DFT results

Calculations on D022 Al3Ti in I4/mmm, no. 139 with r2SCAN-L yield a density of states within about 0.2 eV of the Fermi level of 0.432 states/eV per atom and a mean Fermi velocity of 4.684 10⁵ m/s.

With r2SCAN meta-GGA, we obtain for TaHfWMo in F-43m (on the lattice of TaNbWMo) a density of states within about 0.2 eV of the Fermi level of 1.058 states/eV per atom and a mean Fermi velocity of 5.919 10⁵ m/s.

With r2SCAN meta-GGA, we obtain for AlV2Zn5 in C222, no. 21 a density of states within about 0.2 eV of the Fermi level of 0.352 states/eV per atom, a spin polarisation near the Fermi level of -94.51 % and a largest spin moment on one atom of 2.195 μB.

Calculations on S4Se2SnW2 in P3m1, no. 156 with rVV10 yield a density of states within about 0.2 eV of the Fermi level of 0.246 states/eV per atom.

With r2SCAN+rVV10, we obtain for Heusler AlCo2V a density of states within about 0.2 eV of the Fermi level of 0.305 states/eV per atom, a mean Fermi velocity of 3.291 10⁵ m/s, a spin polarisation near the Fermi level of 98.21 % and a largest spin moment on one atom of 1.109 μB. As measured, it has an ordered moment of 0.92 μB (for Co).

With BLYP, we obtain for TiCuGa2 in P4/mmm a density of states within about 0.2 eV of the Fermi level of 0.457 states/eV per atom and a mean Fermi velocity of 4.591 10⁵ m/s.

Calculations on La2RhPd in P4/mmm with DFT-LDA yield a density of states within about 0.2 eV of the Fermi level of 0.592 states/eV per atom.

With OFR2, we obtain for Ag2GeSeTe3Zn in Cm, no. 8 (same cell size and shape as Ag2CdGeSeTe3) a density of states within about 0.2 eV of the Fermi level of 0.102 states/eV per atom.

With SG4, we obtain for Sb2V in I4/mcm, no. 140 ((110)-plane biaxial strain: -3%) a density of states within about 0.2 eV of the Fermi level of 0.741 states/eV per atom, an energy relative to the unstrained cell of 29.60 meV/atom and a mean in-plane stress, positive in tension of -8.697 GPa.

Calculations on BIn3P3Sb in P3m1, no. 156 (same cell size and shape as Ga3BP3Sb) with HSE06 hybrid DFT yield a density of states within about 0.2 eV of the Fermi level of 0.128 states/eV per atom.

Calculations on CuLiZr4 in Cmmm, no. 65 with AM05 yield a density of states within about 0.2 eV of the Fermi level of 0.642 states/eV per atom.

Calculations on MgSrZn5 in I-4m2, no. 119 (same cell size and shape as SrMgAu5) with OFR2 yield a density of states within about 0.2 eV of the Fermi level of 0.342 states/eV per atom.

With HISS, we obtain for AlAsCa4 in P4/mmm, no. 123 a density of states within about 0.2 eV of the Fermi level of 0.252 states/eV per atom.

With GGA-PBEsol, we obtain for L12 FePt3 in Pm-3m, no. 221 (remark: not the ground state) a density of states within about 0.2 eV of the Fermi level of 1.201 states/eV per atom, a mean Fermi velocity of 3.058 10⁵ m/s, a spin polarisation near the Fermi level of -42.82 % and a largest spin moment on one atom of 3.197 μB. As measured, FePt3 (Pm-3m) has an ordered moment of 3.3 μB (for Fe, neutron diffraction).

Calculations on Y2In in P63/mmc (+1.2% uniaxial strain along [1-100]) with mBEEF yield a density of states within about 0.2 eV of the Fermi level of 1.296 states/eV per atom.

With PBEsol+SOC, we obtain for As2La2Ni in I4/mmm, no. 139 a density of states within about 0.2 eV of the Fermi level of 0.331 states/eV per atom.